FeLa2LiO6 (No. 148), +0.75% [0001] uniaxial strain by SevenNet-0 (machine-learned potential) (remark: not the ground state) -> cell volume per atom 11.7 Å³ per atom
Cs5CuAs2 (R-3m) by GGA-PBEsol -> effective mass of electrons 0.42 m_0
V2CuO6 (No. 38) by HSE -> maximum local spin moment 0.761 μB [experimental value: V2CuO6 (triclinic, P-1): ordered moment = 0.7 μB (for Cu, 0 K, powder neutron diffraction with NMR extrapolation)]
Ta3HfO6 (No. 148) by r²SCAN (remark: doubtful) -> effective mass of electrons 3.11 m_0
Zn2TlRbP2 (No. 164) by DFT-LDA -> ΔHf -0.24 eV per atom
Al6Co5Ag (No. 65) by SevenNet-l3i5 (machine-learned potential) -> G_VRH 59.50 GPa, Hill-averaged Young's modulus 159.2 GPa, Poisson's ratio (Voigt–Reuss–Hill average) 0.338, polycrystalline longitudinal sound velocity 6.202 km s⁻¹, shear sound speed (polycrystalline) 3.069 km s⁻¹, Debye characteristic temperature from elastic data 443.5 K
TaSn2 (P6422) by HSE -> cell volume per atom 20.4 Å³ per atom [experimental value: TaSn2 (Fddd): volume = 22.04 Å³/atom (diffraction)]
AuCo4Ta (No. 216), AFM stacking of FM (001) layers by GGA-PBEsol (remark: doubtful) -> magnetization M 0.00 Bohr magnetons per atom
C4H4I2HgN2 (No. 15) by rVV10 -> G_VRH 3.78 GPa, Hill-averaged Young's modulus 10.29 GPa, Poisson's ratio (Voigt–Reuss–Hill average) 0.361, polycrystalline longitudinal sound velocity 2.066 km s⁻¹, shear sound speed (polycrystalline) 0.962 km s⁻¹
MgZrPdAg (F-43m) by GGA-PBEsol -> DOS near EF (about ±0.2 eV) 0.775 states/eV per atom, mean magnitude of the group velocity on the Fermi surface 4.005 10⁵ m/s, G_VRH 34.44 GPa, Hill-averaged Young's modulus 94.21 GPa, c11 148.4 GPa, c12 104.0 GPa
HgNa4P2 (No. 166), -1.5% [0001] uniaxial strain by PET-OMat-S+D3(BJ) (machine-learned potential) -> cell volume per atom 24.9 Å³ per atom [experimental value: unstrained HgNa4P2 (R-3m): volume = 26.32 Å³/atom (diffraction)]
RuOsZr8 (No. 2) by HISS -> calculated band gap 0.00 eV
BaAu2SiS3Se (P1), P1 order with 40% unlike pairs by HSE -> ΔHf -0.93 eV per atom
Al6Ag2CoRu (No. 156), (10-10) biaxial strain, ε = -2.4% by SevenNet-l3i5 (machine-learned potential) -> strain energy per atom 12.59 meV atom⁻¹, average in-plane stress (tensile positive) -5.309 GPa
Ag3NiCo2 (No. 156) by EAM (force field) -> cell volume per atom 14.3 Å³ per atom
MoTaC2 (No. 187) by GGA-PBEsol (remark: without LO-TO splitting) -> highest phonon wavenumber at q = 0 (without LO–TO splitting) 723 cm-1